formula; space group; system; method; remark; result; measured
Mn₂HfTiO₆; R3, No. 146; -; DFT (PBE); -; net magnetization 0.00 μ_B/atom; -
AgNS₂; Imm2, No. 44; -; PBE+D3(BJ); -; volume 17.5 Å³ per atom; -
VMn; Pm-3m, No. 221; -; PET-OMat-S (machine-learned potential); -; bulk modulus K 222 GPa; -
SbVSe₄; P3m1, No. 156; -; PBE+D3(BJ); -; net magnetization 0.18 μ_B/atom; -
fluorite-type purple plague; -; +0.8% strain applied along the [001] axis; DFT (PBEsol); -; volume 18.3 Å³ per atom; unstrained AuAl2 (Fm-3m): volume 18.00 Å³/atom (diffraction)
Al₄PAs₃; Cm, No. 8; -; GW (G₀W₀@PBE); -; theoretical bandgap energy 2.38 eV; -
Al2Cu; I4/mmm; -2% uniaxial strain along [100]; DFT (PBEsol); doubtful; strain energy E_s 2.493 meV per atom; -
ScVMnOs; F-43m; -; SevenNet-0 (machine-learned potential); -; formation energy from the elements -0.19 eV atom⁻¹; -
Zn2STe; R3m; +2.25% uniaxial strain along [0001], other dimensions held; hybrid DFT (HSE06); -; theoretical minimum direct band gap 1.120 eV; -
YAlO₃ (yttrium orthoaluminate); R-3c, No. 167; -; DFT (PBE); -; theoretical minimum direct band gap 5.109 eV; -
Sb₂STe₂; R3m, No. 160; +1.5% (0001) biaxial strain; PBE+D3; -; theoretical minimum direct band gap 0.341 eV; -
HfMo₂Cr; P2/m, No. 10; -; SevenNet-0 (machine-learned potential); doubtful: it relaxed to a cell whose proportions differ from the given one's by over 8%; formation energy from the elements 0.02 eV atom⁻¹; -
Ga₃Al₃P₅As; P3m1, No. 156; -; hybrid DFT (HSE06); -; theoretical bandgap energy 1.87 eV; -
MgGeNP; P3m1, No. 156; +1% strain applied along the [11-20] axis; PET-OMAD-S+D3(BJ) (machine-learned potential); -; "strain energy E_s 0.670 meV per atom; uniaxial stress (tension positive) 1.379 GPa"; -
GeSi₂N₄; P2₁/m, No. 11; -0.8% (001) biaxial strain; DFT (PBE); -; "cell length a 7.751 Å; cell parameter along the b axis 2.970 Å; unit cell dimension c 7.871 Å; density ρ 3.885 g/cc; ⟨d_NN⟩ 1.759 Å; min. Ge–1NN distance 1.834 Å"; -
Sc₃In₂N₅; I4/mmm, No. 139; -1% (001) biaxial strain; PET-OMat-S (machine-learned potential); -; lowest ω_opt(Γ) (< 0 if imaginary) 102.8 cm^-1; -